DFT results

compound & symmetry & case & method & incompressibility [GPa] & expt. \\
\hline
fluorite-type CoSi$_{2}$ & - & - & DFT-PBEsol & 195 & CoSi2 (Fm-3m): bulk modulus 158 GPa (298 K, 660 A film on Si(100), from fitted C11 and C12, Brillouin scattering) \\
ordered BaI$_{0.25}$Cl$_{1.75}$ & Pm, no. 6 & - & PET-OMat-S (machine-learned potential) & 27 & - \\
L12 TiPt$_{3}$ & Pm$\bar{3}$m, no. 221 & - & MACE-MPA-0 (machine-learned potential) & 251 & - \\
CdCu$_{3}$S$_{3}$Se & Amm2, no. 38 & - & DFT-PBE & 67 & - \\
NiO & R$\bar{3}$m, no. 166 & - & SevenNet-l3i5 (machine-learned potential) & 159 & bulk modulus 173.3 GPa (trigonal, single crystal, 296 K, adiabatic, Hill average, ultrasonic pulse) \\
alpha-cristobalite GeO2 & P41212 & - & DFT-PBEsol & 18 & GeO2 (amorphous): bulk modulus 23.9 GPa \\
bcc Fe & Im-3m & - & SevenNet-l3i5 (machine-learned potential) & 103 & bulk modulus 167 GPa (298 K) \\
BiSb & Fm$\bar{3}$m, no. 225 & - & PBE+D3(BJ) & 57 & - \\
ordered ZnS$_{0.5}$Te$_{0.5}$ & R3m, no. 160 & - & RPBE & 49 & - \\
MoCo$_{2}$ & Fd$\bar{3}$m, no. 227 & - & SevenNet-0 (machine-learned potential) & 266 & - \\
ZrC & Fm$\bar{3}$m, no. 225 & keeping the TaC lattice & DFT-PBEsol & 413 & unstrained ZrC (rock salt, Fm-3m): bulk modulus 223.1 GPa (single crystal, from stiffness constants) \\
K$_{2}$Al$_{2}$SO$_{3}$ & R$\bar{3}$m, no. 166 & - & SevenNet-0 (machine-learned potential) & 64 & - \\
Ca$_{6}$N$_{2}$PAs & P4/mmm, no. 123 & - & PET-OMat-S (machine-learned potential) & 62 & - \\
cubic CsSnBr$_{3}$ & - & - & DFT (LDA) & 30 & - \\
CdZnW2O8 & P2 & - & DFT-PBEsol & 139 & - \\
W & - & - & DFT-PBEsol & 335 & bulk modulus 323.2 GPa (bcc) \\
Al$_{8}$Te$_{2}$Se$_{3}$S$_{3}$ & P3m1, no. 156 & - & PET-OMat-S+D3(BJ) (machine-learned potential) & 31 & - \\
ordered Cd$_{0.25}$Zn$_{0.75}$O & Cm, no. 8 & - & MACE-MPA-0 (machine-learned potential) & 114 & - \\
NaNbSe$_{2}$ & P6$_{3}$/mmc, no. 194 & - & DFT-PBE & 62 & - \\
open-framework Si (Si24) & Cmcm & - & DFT-r2SCAN & 85 & bulk modulus 91 GPa (powder, synchrotron X-ray diffraction in a diamond anvil cell) \\
CaPbF$_{4}$ & P4/mmm, no. 123 & - & PET-MAD-S 1.6 (machine-learned potential) & 77 & - \\
B2 AgMg & - & - & DFT-r2SCAN & 72 & bulk modulus 66.2 GPa (single crystal, 250 K, adiabatic) \\
PdSeS & P2$_{1}$/c, no. 14 & - & rev-vdW-DF2 & 51 & - \\
Zr$_{2}$TaNbN$_{4}$ & P$\bar{6}$m2, no. 187 & - & DFT-PBE & 282 & - \\